compound, symmetry, case, expt., theory, remark, result
TaSn3S8, P-3m1, "Se-on-S substitution (Se_{S}) (site 4 of 4), 1 in every 24 substituted", -, r2SCAN+D3(BJ), -, "length of lattice vector a 3.594 Å; lattice parameter c 23.83 Å; ⟨d_NN⟩ (dopant site, 3-fold coordination) 2.658 Å; relative change in volume per atom 0.650 %"
Co3Al4, R3m, -, -, MEAM (force field), doubtful: it relaxed to a cell whose proportions differ from the given one's by over 8%, shear modulus (VRH average) 50.58 GPa; Hill-averaged Young's modulus 134.2 GPa; elastic stiffness c11 220.9 GPa; elastic stiffness c12 123.0 GPa; elastic stiffness c13 91.85 GPa; elastic stiffness c33 148.3 GPa
MgFe6Ge4, R-3m, "(0001) facet, slab thickness = 19.5 Å", -, GGA-PBEsol, -, net magnetization 0.88 μB per atom
MgPd5Al4, P4/mmm, "(110) surface, 4.3 Å film", -, r2SCAN+D3(BJ), -, computed E_gap 0.00 eV
ordered Ta1.5Nb1.5Pt, R32, "(10-10) facet, slab thickness = 4.2 Å", -, GGA-PBEsol, -, work function 4.05 eV
Ca3Mg2In2, -, "(001)-cut slab, approximately 10 Å thick, indexed in the ordered unit cell, with Sr on the outermost Ca sites", -, GGA-PBEsol, -, work function 2.39 eV
TiSn2S2Se4, Cm, "Bi substituting for Se (site 1 of 4), 1 in 12", -, DFT-LDA, -, computed highest occupied to lowest unoccupied eigenvalue gap 0.000 eV
Ti3W4, -, "(0001)-cut slab, around 13 Å thick, {111} surface in the parent cubic setting", -, HSE, -, work function 4.53 eV
FePd2Zn, -, "(110)-cut slab, thickness ≈ 8 Å", -, GGA-PBEsol, -, net magnetization 0.85 μB per atom
Cs2Cd2SnTe4, C2/m, "(010) surface, 9.3 Å film", -, SevenNet-l3i5 (machine-learned potential), -, surface energy 0.16 J/m²
Ti3Ga, Pm-3n, "Al substituting for Ga, 1 in 8", -, HSEsol, -, electronic DOS in a window of about ±0.4 eV centered on the Fermi energy 0.933 states/eV per atom
tetragonal yttrium oxychloride, -, -, "formation enthalpy -1020 kJ/mol (powder, 298 K, oxide melt drop solution calorimetry)", r²SCAN, -, ΔH_f -3.46 eV atom⁻¹
La2Ta4SiGe3C2, I4mm, -, -, r2SCAN-L, doubtful: it includes the strain energy of another functional's geometry, ΔH_f -0.61 eV atom⁻¹
Li4CuNBr2, Immm, "(100) surface, 7.3 Å film", -, GGA-PBEsol, -, computed E_gap 0.51 eV
Ir3Co2, R-3m, -, -, PET-OMat-S (machine-learned potential), -, shear modulus (VRH average) 159.1 GPa; Hill-averaged Young's modulus 392.2 GPa; elastic stiffness c11 502.7 GPa; elastic stiffness c12 134.2 GPa; elastic stiffness c13 115.3 GPa; elastic stiffness c33 467.7 GPa
Ag3SF2, Immm, -, -, r2SCAN+SOC, -, electronic DOS in a window of about ±0.2 eV centered on the Fermi energy 0.294 states/eV per atom
Hf2TiRh3, P4/mmm, -, -, optB88-vdW, doubtful: it includes the strain energy of another functional's geometry, ΔH_f -0.85 eV atom⁻¹
Sc3AlSe4Te2, C2, -, -, MACE-MPA-0 (machine-learned potential), -, K_0 36 GPa
Cu2ZnGeS2Se2, Fmm2, "neutral Cu-on-S antisite defect (Cu_{S}), supercell of 40 atoms", -, r²SCAN, -, total magnetic moment per cell 0.996 μB; highest spin moment of any atom 0.131 μB
BaHOBr, Pnma, "(010) surface, 10.8 Å film", -, r2SCAN+rVV10, -, ionization potential (IP) 5.58 eV
HfTiAsP, P6_3mc, "neutral vacancy on the As sublattice (V_{As}), supercell of 32 atoms", -, HSE, -, electronic DOS in a window of about ±0.4 eV centered on the Fermi energy 0.327 states/eV per atom
TlGaO2, Ima2, "(010) facet, slab thickness = 4.0 Å", -, HSE, -, EA 2.74 eV
Nb3S4, P6_3/m, "C-on-S substitution (C_{S}) (6-fold site), 1 in every 16 substituted", -, GGA-PBEsol, -, substitution energy 2.26 eV
YHf2Rh3, P4/mmm, "neutral Rh vacancy (13-fold site), 24-atom cell", -, optB88-vdW, -, electronic DOS in a window of about ±0.4 eV centered on the Fermi energy 0.741 states/eV per atom